{"compound": "NbP3O10", "space_group": "P-1", "method": "r²SCAN", "computed smallest direct gap [eV]": 3.65}
{"compound": "Br5Cl", "space_group": "C2", "method": "HSE06", "computed smallest direct gap [eV]": 2.25}
{"compound": "GaIrVLi", "space_group": "F-43m", "method": "HSE06", "computed smallest direct gap [eV]": 1.20}
{"compound": "Cd2CaSb2", "space_group": "P6_3/mmc", "method": "r2SCAN+rVV10", "computed smallest direct gap [eV]": 0.29}
{"compound": "Cd7In2Te10", "space_group": "C2", "method": "r2SCAN+rVV10", "computed smallest direct gap [eV]": 1.08}
{"compound": "Sb2O3", "space_group": "Pccn", "method": "HSE06", "computed smallest direct gap [eV]": 3.19, "lab value": "band gap 3.32 eV (powder, UV-Vis diffuse reflectance)"}
{"compound": "pyrite iron disulfide", "method": "HSE06", "computed smallest direct gap [eV]": 2.18}
{"compound": "K2ZnO2", "space_group": "Ibam", "method": "HSE06", "computed smallest direct gap [eV]": 3.62, "mass per unit volume [g/cm3]": 3.44, "formation energy ΔEcp relative to the most competing phases [meV per atom]": -16, "lab value": "density 3.36 g/cm³ (single crystal, directly measured, not X-ray)"}
{"compound": "In4Rb2O7", "space_group": "P-31m", "method": "r²SCAN", "computed smallest direct gap [eV]": 2.16}
{"compound": "TaBi2SbO8", "space_group": "P-1", "method": "HSE06", "computed smallest direct gap [eV]": 4.20, "computed fundamental gap including spin–orbit effects [eV]": 3.78, "mass per unit volume [g/cm3]": 8.59, "formation energy ΔEcp relative to the most competing phases [meV per atom]": 2}
{"compound": "Zn2OF2", "space_group": "R3m", "method": "HSE06", "computed smallest direct gap [eV]": 1.64}
{"compound": "ordered Cs0.5Rb0.5N3", "space_group": "P4/mbm", "method": "HSE06", "computed smallest direct gap [eV]": 5.26, "computed fundamental gap including spin–orbit effects [eV]": 5.26}
{"compound": "Rb4OBr2", "space_group": "I4/mmm", "method": "r²SCAN", "computed smallest direct gap [eV]": 0.87}
{"compound": "chalcopyrite copper aluminum ditelluride", "method": "HSE06", "computed smallest direct gap [eV]": 2.20, "computed fundamental gap including spin–orbit effects [eV]": 1.99, "lab value": "band gap 2.06 eV, band gap 2.06 eV"}
{"compound": "HBO2", "space_group": "R3", "method": "PBEsol", "computed smallest direct gap [eV]": 6.90}
{"compound": "MgHfN2", "space_group": "I41/amd", "method": "HSE06", "computed smallest direct gap [eV]": 1.76}